Benchmark for FeRh18Zn10B8 (P4/mbm)

Volume: calculated: r2SCAN 12.1 Å³/atom | lab: 12.13 Å³/atom (diffraction)